{"formula": "zirconium titanium nitride ZrTi2N3", "sg": "P-3m1", "case": "neutral V_Zr defect, supercell size: 24 atoms", "xc": "PBEsol", "density of states within about 0.4 eV of the Fermi level [states/eV per atom]": 0.352}
{"formula": "W5Ge4Si6", "sg": "P1", "xc": "PBE", "density of states within about 0.4 eV of the Fermi level [states/eV per atom]": 0.185}
{"formula": "WNbSe2Te2", "sg": "P-6m2", "case": "neutral V_W defect, supercell size: 24 atoms", "xc": "rev-vdW-DF2", "density of states within about 0.4 eV of the Fermi level [states/eV per atom]": 0.639}
{"formula": "manganese distannide (MnSn2)", "sg": "I4/mcm", "xc": "LDA", "density of states within about 0.4 eV of the Fermi level [states/eV per atom]": 0.664, "spin polarisation near the Fermi level [%]": -24.82, "largest spin moment on one atom [μB]": 2.887, "experiment": "ordered moment 2.33 μB (for Mn, neutron diffraction)"}
{"formula": "CrV3O4Br4", "case": "two-dimensional (2D) nanosheet", "xc": "PBE+rVV10L+U", "remark": "doubtful: the run may have ended in a false, metastable or unconverged electronic or spin state", "density of states within about 0.4 eV of the Fermi level [states/eV per atom]": 0.340, "spin polarisation near the Fermi level [%]": 100}
{"formula": "tin germanide SnGe3", "sg": "P-4m2", "xc": "r2SCAN", "density of states within about 0.4 eV of the Fermi level [states/eV per atom]": 0.047, "energy of mixing from Ge and Sn in the Fd-3m structure [meV/atom]": 48.93}
{"formula": "Hf2Zr3N5", "sg": "C2/m", "case": "neutral H interstitial, 30-atom cell", "xc": "r²SCAN+SOC", "density of states within about 0.4 eV of the Fermi level [states/eV per atom]": 0.296}
{"formula": "lithium cobalt oxide (LiCoO2)", "sg": "P4/mmm", "xc": "MS2", "density of states within about 0.4 eV of the Fermi level [states/eV per atom]": 0.467, "spin polarisation near the Fermi level [%]": -37.65, "largest spin moment on one atom [μB]": 1.434}
{"formula": "Si2CGe", "sg": "P-4m2", "xc": "PBEsol", "density of states within about 0.4 eV of the Fermi level [states/eV per atom]": 0.205}
{"formula": "TaWS3Se", "sg": "P3m1", "case": "Sb substituting for S (site 2 of 3), 1 in 12", "xc": "rev-vdW-DF2", "remark": "doubtful", "density of states within about 0.4 eV of the Fermi level [states/eV per atom]": 0.484}
{"formula": "Mo2W2SeTe7", "sg": "Pm", "case": "neutral V_W defect (next to 2 Se, 4 Te and 2 W), supercell size: 24 atoms", "xc": "vdW-DF-C09", "density of states within about 0.4 eV of the Fermi level [states/eV per atom]": 0.472}
{"formula": "MgCuAl2", "sg": "Cmcm", "xc": "PBEsol", "density of states within about 0.4 eV of the Fermi level [states/eV per atom]": 0.267}
{"formula": "face-centered cubic gold", "case": "neutral H_i defect, supercell size: 27 atoms", "xc": "PBE+D3", "remark": "doubtful", "density of states within about 0.4 eV of the Fermi level [states/eV per atom]": 0.299}
{"formula": "Cu2NF", "sg": "P-4m2", "xc": "PBE", "density of states within about 0.4 eV of the Fermi level [states/eV per atom]": 0.375}
{"formula": "Fe-Co-Ni compound FeCoNi", "sg": "I4mm", "case": "Al_Co defect, 1 of 9 replaced", "xc": "r2SCAN", "density of states within about 0.4 eV of the Fermi level [states/eV per atom]": 0.721, "spin polarisation near the Fermi level [%]": -61.63, "net spin moment of the cell [μB]": 44.77, "largest spin moment on one atom [μB]": 2.860}
{"formula": "Li-Ir-Ga compound LiIrGa2", "sg": "I4/mmm", "case": "Pd_Ir defect, 25% Pd-doped, under +1.5% (001) epitaxial strain", "xc": "LDA", "density of states within about 0.4 eV of the Fermi level [states/eV per atom]": 0.358}